Cd2AsBr (P3m1, No. 156) by PET-OMat-S (machine-learned potential) → mean atomic volume 33 Å³ per atom
SiC (Cm, No. 8) by vdW-DF-C09 → density of states within about 0.2 eV of the Fermi energy 0.160 states/eV per atom
TiIn2 (I4/mmm) by PBEsol → bulk resistivity × MFP, c direction 28.43 10⁻¹⁶ Ω m²
Ag4VOsO6 (C2, No. 5) by PBE+U → lattice parameter a 5.537 Å, b-axis length 9.517 Å, c 6.685 Å, ∠(a, c) of the conventional cell 105.9 degrees
Nb2C (Pbcn) by PBE → density of states within about 0.4 eV of the Fermi energy 0.499 states/eV per atom
rutile VO2 (P42/mnm), +1% biaxial strain in the (001) plane, other dimensions held by PBE (remark: doubtful) → density of states within about 0.2 eV of the Fermi energy 0.870 states/eV per atom
fcc Cu by PBEsol → lattice parameter a 3.567 Å, theoretical density 9.303 g/cc, ⟨d_NN⟩ 2.522 Å, d_min(Cu–first shell) 2.522 Å, maximum first-shell bond length around copper 2.522 Å; vs experimental value: a = 3.61 Å (cubic), density = 8960 kg/m³, or 8.96 g/cm³ (at STP)
MnP-type PdGe (Pnma, No. 62), -2.25% uniaxial strain along [001], other dimensions held by PBE → E_strain 5.155 meV/atom, stress along the uniaxial loading direction (positive for tension) -4.359 GPa
ordered GeS0.5Se0.5 (R-3m, No. 166) by MS2 (remark: doubtful: it includes the strain energy of another functional's geometry) → ΔE_f -0.2 eV atom⁻¹
TaNb3C2N2 (Pmm2, No. 25) by r2SCAN → density of states within about 0.2 eV of the Fermi energy 0.532 states/eV per atom
Ag2PbGeS4 (C2/m, No. 12) by PBE → theoretical density 6.368 g/cc, ⟨d_NN⟩ 2.679 Å, lattice parameter a 12.69 Å, b-axis length 3.850 Å, c 6.772 Å, ∠(a, c) of the conventional cell 100.4 degrees
CuCo2 (P-6m2, No. 187), on the lattice of RhCo2 by PBE → ⟨d_NN⟩ 2.517 Å, mean distance between the copper site and the 12 closest atoms 2.615 Å
ordered Hf0.75Zr0.25O2 (P-42m, No. 111), +2% uniaxial strain along [001] by PET-MAD-S 1.6 (machine-learned potential) → mean atomic volume 11 Å³ per atom
Ni3Cu3Sn2 (Pmm2, No. 25) by MACE-MPA-0 (machine-learned potential) (remark: without LO-TO splitting) → top zone-centre optical mode 216 cm⁻¹
ordered Mg0.5Zn0.5O (P3m1, No. 156), P3m1 order with 17% unlike pairs by PBEsol → ΔE_f -2.1 eV atom⁻¹
Ca2Mn2N (P4/mmm, No. 123) by PBEsol → net spin moment 0.0 μ_B/atom
YScGaN3 (Imm2, No. 44), on the lattice of YScAlN3 by PBE → calculated E_g (direct) 1.554 eV
cubic HgTe (F-43m, No. 216), +1.6% uniaxial strain along [110] by TASK (remark: doubtful: the gap is so narrow that the bands may be crossed or inverted) → calculated E_g (direct) 0.033 eV; vs experimental value: unstrained HgTe (F-43m): band gap = 0.0 eV (300 K)
CuScF2Cl2 (P4mm) by LDA (remark: doubtful; without LO-TO splitting) → top zone-centre optical mode 531 cm⁻¹
ordered Sc0.5Al0.5N (P4/mmm, No. 123) by PBEsol → compression modulus 227 GPa
ScNbB4 (P6/mmm, No. 191) by LAK → density of states within about 0.2 eV of the Fermi energy 0.154 states/eV per atom
PtReS4 (P2/m, No. 10) by LDA → ΔE_f -0.5 eV atom⁻¹
CsPbI2Br (Pmmm, No. 47), started as Pmmm by LDA → mean atomic volume 41 Å³ per atom; vs experimental value: CsPbI2Br (P21/m): volume = 48.16 Å³/atom (295 K, diffraction)
cubic SrF2 (Fm-3m), +1.5% biaxial strain in the (001) plane, other dimensions held by PBE → ⟨d_NN⟩ 2.558 Å, d_min(F–first shell) 2.558 Å, maximum first-shell bond length around fluorine 2.558 Å
Mg3Cd4HgSe8 (Pm, No. 6), +1% biaxial strain in the (010) plane by LDA → conduction-band effective mass 0.09 mₑ
ZrPt (Pm-3m) by r2SCAN → mean atomic volume 19 Å³ per atom; vs experimental value: volume = 18.13 Å³/atom (diffraction)
Ba2TiSnO6 (Amm2, No. 38), +1.6% uniaxial strain along [001] by PBEsol → lattice parameter a 8.021 Å, b-axis length 5.786 Å, c 5.908 Å, theoretical density 6.507 g/cc, ⟨d_NN⟩ 2.125 Å, d_min(O–first shell) 1.845 Å
Sn2Hg2Se3Te (Pmmm) by PBE → ΔE_f -0.2 eV atom⁻¹
ordered Sn0.5Si0.5O2 (C2, No. 5), -3% biaxial strain in the (001) plane, other dimensions held by PBE → ⟨d_NN⟩ 1.707 Å, d_min(Si–first shell) 1.620 Å, maximum first-shell bond length around silicon 1.644 Å
Sc3AlN4 (Pmmm) by PET-MAD-S 1.6 (machine-learned potential) → compression modulus 209 GPa
CsOs2O6 (Fd-3m), +2% uniaxial strain along [001] by SevenNet-0 (machine-learned potential) → mean atomic volume 15 Å³ per atom
ordered Nb0.5Ta0.5W (P2/m, No. 10), -2.4% biaxial strain in the (001) plane by PET-OMat-S (machine-learned potential) → mean atomic volume 17 Å³ per atom